Calculated properties

[optB88-vdW] defect chalcopyrite ZnGa2Se4 [I-4]: lattice constant a = 5.589 Å, c-axis lattice parameter = 11.027 Å; vs measured: a = 5.496, c = 10.99 Å (defect chalcopyrite, 298 K, structure uncertain)
[DFT (PBEsol)] Hf₅Sn₃ [P6₃/mcm, no. 193]: volume = 21.3 Å^3/atom; vs measured: volume 21.79 Å³/atom (diffraction)
[PBE0] Tl₄PbTe₃ [I4/mcm, no. 140]: theoretical bandgap = 0.95 eV; vs measured: band gap 0.19 eV (tetragonal, single crystal, ellipsometry / UV-vis diffuse reflectance)
[PET-MAD, Reuss's bound at 300 K, on a structure that the potential relaxed and DFT didn't] rock-salt YSb [Fm-3m]: compression modulus = 57 GPa; vs measured: bulk modulus 58 GPa
[optB88-vdW] mercury dichloride (HgCl₂) [Pnma, no. 62]: volume = 27.5 Å^3/atom; vs measured: volume 27.37 Å³/atom (diffraction)
[SCAN] cubic Laves phase NbCr₂: elastic stiffness coefficient c33 = 300 GPa, elastic stiffness coefficient c44 = 65.4 GPa, elastic stiffness coefficient c66 = 65.4 GPa
[HSE06+D3] TmFeO3 [Pnma]: ΔE_f = -2.88 eV atom⁻¹
[MS2] RuO2 [Pa-3]: ΔE_f = -1.07 eV atom⁻¹; vs measured: RuO2 (P42/mnm): formation enthalpy -305 kJ/mol
[LAK] cobalt thiophosphate (CoPS₃) [C2/m, no. 12] (remark: in its own antiferromagnetic order): magnetic moment = 0.00 μ_B/atom
[vdW-DF-cx] Th₃Si₂ [P4/mbm, no. 127]: volume = 25.0 Å^3/atom; vs measured: volume 25.50 Å³/atom (diffraction)
[LAK] half-Heusler YNiSb: ΔE_f = -0.85 eV atom⁻¹
[r2SCAN+rVV10] rutile TiO2 [P42/mnm]: compression modulus = 241 GPa; vs measured: bulk modulus 224 GPa (rutile)
[HSEsol] weissbergite (TlSbS2) [P-1]: optical permittivity ε_opt = 8.97; vs measured: electronic permittivity 10.732 (300 K, refractive index dispersion)
[revPBE+D3] Zr₂Ga [I4/mcm, no. 140]: volume = 19.4 Å^3/atom; vs measured: volume 20.39 Å³/atom (diffraction)
[rev-vdW-DF2] Tl₂Hg₃Se₄ [C2/c, no. 15]: ΔE_f = -0.24 eV atom⁻¹
[rVV10] LaRh [Cmcm, no. 63]: lattice constant a = 4.028 Å, lattice parameter b = 11.377 Å, c-axis lattice parameter = 4.298 Å
[PBE0] Fe2GeO4 [Fd-3m], on the r2SCAN+U structure: theoretical smallest direct gap = 2.91 eV; vs measured: optical gap 2.3 eV (spinel, single crystal, approximate, optical absorption edge)
[r2SCAN+rVV10] marcasite-type RuSb2 [Pnnm]: ΔE_f = -0.30 eV atom⁻¹; vs measured: formation enthalpy -50.4 kJ/mol (give or take 0.016, by direct synthesis calorimetry)
[r2SCAN+D4] CsSbS₂ [P2₁/c, no. 14]: lattice constant a = 7.680 Å, lattice parameter b = 9.834 Å, c-axis lattice parameter = 7.108 Å, beta = 101.80 deg; vs measured: a = 7.715, c = 7.059 Å (structure determination, on the paper's own axes)
[RPBE] Tl₄CdI₆ [P4/mnc, no. 128] (remark: it relaxed far from the starting structure): ΔE_f = -0.69 eV atom⁻¹
[DFT (PBE)] w-indium(III) nitride: elastic stiffness coefficient c33 = 206 GPa, elastic stiffness coefficient c44 = 47.4 GPa, elastic stiffness coefficient c66 = 53.8 GPa; vs measured: InN (P63mc): C33 265 GPa (film, grazing-incidence inelastic x-ray scattering), C44 55 GPa (film, grazing-incidence inelastic x-ray scattering), C66 58 GPa (film, grazing-incidence inelastic x-ray scattering)
[G0W0 from r2SCAN, plus r2SCAN's shift by spin-orbit coupling] alpha-germanium monoselenide, on the r2SCAN+rVV10 structure: theoretical smallest direct gap = 1.51 eV; vs measured: smallest direct gap 1.15 eV (single crystal, room-temperature absorption)
[optB88-vdW] AuCu3-type TmPt₃: ΔE_f = -1.13 eV atom⁻¹; vs measured: formation enthalpy -364 kJ/mol (give or take 0.022, by direct synthesis calorimetry)
[r2SCAN0] Ni₃₁Si₁₂ [P321, no. 150]: volume = 10.6 Å^3/atom; vs measured: volume 11.01 Å³/atom (diffraction)
[DFT (PBEsol)] bismuth zinc oxyborate (Bi₂ZnB₂O₇) [Pba2, no. 32] (remark: of the electrons alone, at long wavelengths): refractive index n = 2.17, birefringence = 0.0733
[HSE06+D3] cubic cesium lead trichloride: lattice constant a = 5.627 Å; vs measured: a = 5.61 Å (cubic perovskite)
[revTPSS] NaCeP₂Se₆ [P2₁/c, no. 14]: volume = 25.7 Å^3/atom; vs measured: volume 25.52 Å³/atom (293 K, diffraction)
[rev-vdW-DF2] zincblende aluminium phosphide: lattice constant a = 5.492 Å; vs measured: a = 5.451 Å (cubic)
[optB88-vdW] hexagonal Laves phase LaOs₂: magnetic moment = 0.00 μ_B/atom
[r2SCAN+D3, Reuss's bound, as under hydrostatic pressure] bismuthinite (Bi2S3) [Pnma]: compression modulus = 33 GPa; vs measured: bulk modulus 36.6 GPa (pressure-volume equation of state)
[PBE0] half-Heusler HfCoSb: elastic stiffness coefficient c33 = 313 GPa, elastic stiffness coefficient c44 = 84.7 GPa, elastic stiffness coefficient c66 = 84.7 GPa
[r2SCAN meta-GGA] perovskite potassium trifluorozincate: theoretical bandgap = 4.63 eV